Crystal; Space group; Case; Functional; Remark; ω_max(Γ) [1/cm]; expt.
Ga3AlP3Sb; R3m; -; GAM; without LO-TO splitting; 382; -
Ta4CP; C2/m; -; SevenNet-0 (machine-learned potential); "doubtful: it relaxed to a cell whose proportions differ from the given one's by over 8%; without LO-TO splitting"; 575; -
Rb3CrO3F3; R3; -; CHGNet 0.3.0+D3(BJ) (machine-learned potential); without LO-TO splitting; 846; -
Cs3KRb2Au3Cl3; Cm; -; r2SCAN+D3(BJ); without LO-TO splitting; 126; -
SrMg3SnN4; Cm; +2.25% biaxial strain in the (001) plane, other dimensions held; SevenNet-0 (machine-learned potential); without LO-TO splitting; 597; -
RbO2Cl; Cmcm; +1.8% shear strain between [001] and [100]; GGA-PBEsol; without LO-TO splitting; 804; -
RbAu; Fm-3m; -; GGA-PBEsol; without LO-TO splitting; 68; -
Rb3MoO3F3; R3; -; GGA-PBEsol; without LO-TO splitting; 885; -
Ga4NP3; R3m; -; GGA-PBEsol; without LO-TO splitting; 575; -
MnCo3Ga4; P4/mmm; +2% uniaxial strain along [001]; r²SCAN; without LO-TO splitting; 251; -
TaTiRu4Rh2; P4/mmm; -; PET-OMat-S (machine-learned potential); without LO-TO splitting; 222; -
CdHg3STe3; Amm2; -; GAM; without LO-TO splitting; 178; -
MgZn2F6; P-31m; -; PBEsol+D3(BJ); without LO-TO splitting; 483; -
titanite-type CaGe2O5; C2/c; -1% uniaxial strain along [010]; GGA-PBEsol; without LO-TO splitting; 846; -
LaPd; Cmcm; -; HSE06; without LO-TO splitting; 122; -
BiZnAsO; R-3m; -; SevenNet-0 (machine-learned potential); without LO-TO splitting; 347; -
CsAg2YCl6; R-3; -; r²SCAN; without LO-TO splitting; 253; -
Zn4SSe2Te; Pmm2; +3.6% shear strain between [100] and [010]; Stillinger-Weber (force field); without LO-TO splitting; 428; -
rock-salt ZrC; Fm-3m; +1.5% biaxial strain in the (110) plane; r²SCAN; without LO-TO splitting; 405; unstrained ZrC (Fm-3m): zone-centre TO phonon = 13 THz (zone-centre optical mode, TO and LO not distinguished)
eta-Ti3N2; R-3m; at 20 GPa; GGA-PBEsol; without LO-TO splitting; 631; -
In2Ga2PAs3; P3m1; +1.2% uniaxial strain along [0001]; r²SCAN; without LO-TO splitting; 325; -
Pt2AgZn; P4/mmm; at 6 GPa; SOGGA; without LO-TO splitting; 242; -
Al2PAsO8; Cmmm; on the lattice of Al2PSbO8; GGA-PBEsol; without LO-TO splitting; 788; -
Mo2Co; I4/mcm; -; EAM (force field); without LO-TO splitting; 347; -
K4Na2PSb; P-6m2; -; PET-OMat-S (machine-learned potential); without LO-TO splitting; 169; -
CsKPdC2; P3m1; -; HSE06; without LO-TO splitting; 1911; -
Cd2Zn3STe4; R3m; -; r²SCAN; without LO-TO splitting; 307; -
MnFe2Co3; P4/mmm; -1.2% biaxial strain in the (110) plane; MEAM (force field); without LO-TO splitting; 297; -
Y2Sc3In2N7; R3m; -; GGA-PBEsol; without LO-TO splitting; 601; -
SnSe2; I-42d; on the lattice of GeSe2; r²SCAN; without LO-TO splitting; 262; -
ZrO2; P42/nmc; -1% uniaxial strain along [001]; GGA-PBEsol; without LO-TO splitting; 651; unstrained ZrO2 (tetragonal, P42/nmc): highest zone-centre phonon = 648 cm⁻¹ (powder, Raman spectroscopy)
MoNi2; Fd-3m; -; EAM (force field); without LO-TO splitting; 410; -